Calculated properties

With MACE-MPA-0 (machine-learned potential), we obtain for CoNiGeSi in Pm (2 + 2 superlattice) a formation enthalpy of -0.4 eV atom⁻¹.

Calculations on ZrHfPb$_{2}$O$_{6}$ in P4mm (2:2 superlattice) with r2SCAN (remark: doubtful: it includes the strain energy of another functional's geometry) yield a formation enthalpy of -2.8 eV atom⁻¹.

Calculations on a 2D sheet of SnSb$_{2}$Se$_{2}$Te$_{2}$ (two monolayers stacked with a 180° twist, tellurium above selenium) with HSE06@PBE yield a calculated band gap of 0.3 eV.

With r2SCAN, we obtain for CdZnSe2 in P-4m2 a hole effective mass (harmonic mean over directions) of 0.247 m_0.

Calculations on a 2D sheet of MgI$_{2}$ (double layer, interlayer rotation 180°, I–I eclipsed across the interface) with r2SCAN+D3(BJ) yield a conduction band minimum below the vacuum level of 2.5 eV.

With PBE, we obtain for Pd$_{2}$PtMnFe$_{4}$ in Pmmm (1:1 superlattice) (remark: doubtful: it includes the strain energy of another functional's geometry) a formation enthalpy of 0.0 eV atom⁻¹.

Calculations on trigonal Mg$_{3}$As$_{2}$ with PBEsol yield an average volume per atom of 21 Å3/atom. In the lab, Mg3As2 (Pn-3m) shows a volume of 22.70 Å³/atom (diffraction).

With PBE, we obtain for Zn$_{4}$S$_{2}$TeSe in P-4m2 (1:1 superlattice) an electron effective mass m* of 0.12 m_0.

Calculations on MnSTe in P2/m with LDA (VWN) yield a D(E) averaged from about 0.4 eV below to about 0.4 eV above E$_{F}$ of 0.577 states/eV per atom, a spin polarisation near the Fermi level of -24.53 % and a maximum spin magnetic moment on a single atom of 2.678 Bohr magnetons.

Calculations on BaCaZrNbO6 in Cm (1 + 1 superlattice) with MACE-MPA-0 (machine-learned potential) yield an average volume per atom of 14 Å3/atom.

With PBE, we obtain for CrVS$_{4}$ in P222$_{1}$ (2:2 superlattice) a total magnetic moment per atom of 0.5 μB per atom.

Calculations on a 2D sheet of BiSbTe$_{3}$ (two monolayers stacked with a 180° twist, tellurium above deeper-lying tellurium) with LDA (remark: doubtful) yield an ionization potential of 5.0 eV.

With PET-MAD-S 1.6 (machine-learned potential), we obtain for InGaSbBi in R3m (1 + 1 superlattice) a K$_{0}$ of 39 GPa.

With WC, we obtain for Ge$_{2}$NbSiC$_{2}$Sn$_{2}$ in P3m1 (1:1 superlattice) (remark: doubtful: it includes the strain energy of another functional's geometry) a formation enthalpy of 0.6 eV atom⁻¹.

With PBEsol, we obtain for CdMgTe$_{2}$ in P-4m2 an average volume per atom of 34 Å3/atom.

Calculations on ordered In0.5Al0.25Ga0.25Sb in R3m, no. 160 (m/n superlattice, m = 1, n = 1) with LDA (remark: doubtful: it includes the strain energy of another functional's geometry) yield a formation enthalpy of -0.1 eV atom⁻¹.

Calculations on NbTaLiKO$_{6}$ in R3 (2:2 superlattice) with SevenNet-l3i5 (machine-learned potential) yield an average volume per atom of 13 Å3/atom.

Calculations on zinc-blende AlP with PBEsol+SOC yield a calculated band gap of 1.5 eV. When it is measured, the band gap is 2.45 eV (300 K, indirect).

With PBE, we obtain for ordered Ga0.5Al0.25In0.25Sb in Pmm2, no. 25 (m/n superlattice, m = 3, n = 3) an average distance between In and its 4 nearest neighbours of 2.835 angstrom.

With PBE, we obtain for WSiGe in P4/mmm (1:1 superlattice) a formation enthalpy of -0.1 eV atom⁻¹.

With PBE+D3(BJ), we obtain for TiZrSe$_{4}$ in P-3m1 (1:1 superlattice) a density ρ of 5.638 g/cm3, an average nearest-neighbor distance of 2.617 angstrom, a unit-cell edge length a of 3.615 angstrom, a unit-cell parameter c of 11.84 angstrom, an average distance between Zr and its 6 nearest neighbours of 2.665 angstrom and an average distance between Ti and its 6 nearest neighbours of 2.570 angstrom.

Calculations on a sheet of In2S3 with r2SCAN+D3(BJ) yield a conduction band minimum below the vacuum level of 5.8 eV.

With optB86b-vdW, we obtain for a 2D sheet of MoTe$_{2}$ (double layer, interlayer rotation 180°, Te–Te eclipsed across the interface) a conduction band minimum below the vacuum level of 4.0 eV.

Calculations on Nb$_{2}$TaHfC$_{4}$ in P-6m2 (1:1 superlattice) with PBEsol yield a D(E) averaged from about 0.4 eV below to about 0.4 eV above E$_{F}$ of 0.322 states/eV per atom.